DFT results

* delafossite CuN2Ta (R-3m), +2.4% (0001) biaxial strain: LAK theoretical smallest direct gap 1.245 eV
* Mg2O5Zn3 (Imm2): HSE06@PBE theoretical smallest direct gap 3.222 eV [experiment: Zn0.6Mg0.4O (alloy, wurtzite, P63mc): optical gap 4.35 eV (film, 298 K, direct-gap plot, excitonic edge, barrier layer, optical transmittance)]
* Ge4Si (C2/m), +0.8% (100) biaxial strain: GGA-PBE (remark: doubtful: the gap is so narrow that the bands may be crossed or inverted) theoretical smallest direct gap 0.101 eV [experiment: Si0.2Ge0.8 (hexagonal (lonsdaleite, 2H) random alloy, P63/mmc): band gap 0.57 eV (nanostructure, 4 K, photoluminescence)]
* MgZnW2O8 (P2), at 8 GPa: B3LYP theoretical smallest direct gap 4.743 eV
* YGaN2 (P3m1), -1.2% biaxial strain in the (0001) plane: HSE06 hybrid DFT theoretical smallest direct gap 2.504 eV
* BaCO3 (P63/mmc): TASK theoretical smallest direct gap 5.791 eV
* NaLiO8Cl2 (Amm2), -1.2% biaxial strain in the (100) plane: GGA-PBE theoretical smallest direct gap 5.736 eV
* GeSi3O8 (C2/m), +0.5% biaxial strain in the (001) plane: GGA-PBEsol theoretical smallest direct gap 3.778 eV
* AlBr2Cl2Cu (Cm): HSE06 hybrid DFT theoretical smallest direct gap 3.176 eV [experiment: AlBr2Cl2Cu (alloy, P-42c): optical gap 4.39 eV (diffuse reflectance onset)]
* MoS2, two-dimensional (2D) nanosheet, +0.5% in-plane uniaxial strain perpendicular to the shortest lattice vector: WC theoretical smallest direct gap 1.661 eV
* Ge2MgO4Sn (P4mm): GW (G0W0@PBE) theoretical smallest direct gap 2.661 eV
* AsRuSb (Pmn21), -2% (010) biaxial strain: mBJ theoretical smallest direct gap 0.750 eV
* K2NbO6Sb (Pmm2): PBE0@PBE theoretical smallest direct gap 3.862 eV
* ScTlSe2 (R-3m), -2.4% uniaxial strain along [0001]: revPBE theoretical smallest direct gap 0.766 eV
* GeO4Sn (Pnc2), +3% (001) biaxial strain: PBE0@PBE theoretical smallest direct gap 3.215 eV
* MgTe (Fm-3m): GW (G0W0@PBE) theoretical smallest direct gap 3.154 eV [experiment: MgTe (F-43m): band gap 3.5 eV (quoted in the Experimental column of Table 1)]
* Al6AsP5 (P3m1), -1% (0001) biaxial strain: HSE06@PBE theoretical smallest direct gap 2.978 eV
* Cd6S5Se (P3m1): mBJ theoretical smallest direct gap 2.249 eV
* Ba2BiSe6Ta (Fm-3m): GGA-PBE theoretical smallest direct gap 0.651 eV
* 2H-CuScO2 (P63/mmc): GLLB-SC theoretical smallest direct gap 4.834 eV [experiment: CuScO2 (3-layer polytype, R-3m): optical gap 3.88 eV (powder, UV-vis absorption spectra)]
* AlN5Sc2Y2 (R3m): WC (remark: doubtful: the gap is so narrow that the bands may be crossed or inverted) theoretical smallest direct gap 0.980 eV
* PbMg2SSe2 (P-3m1): DFT-LDA theoretical smallest direct gap 1.373 eV
* C8Si7Zr (P3m1): GFN1-xTB (tight binding) theoretical smallest direct gap 1.058 eV
* STe2Y2, two-dimensional (2D) nanosheet, cell parameters taken from Bi2Te2S: PBE+rVV10L theoretical smallest direct gap 1.518 eV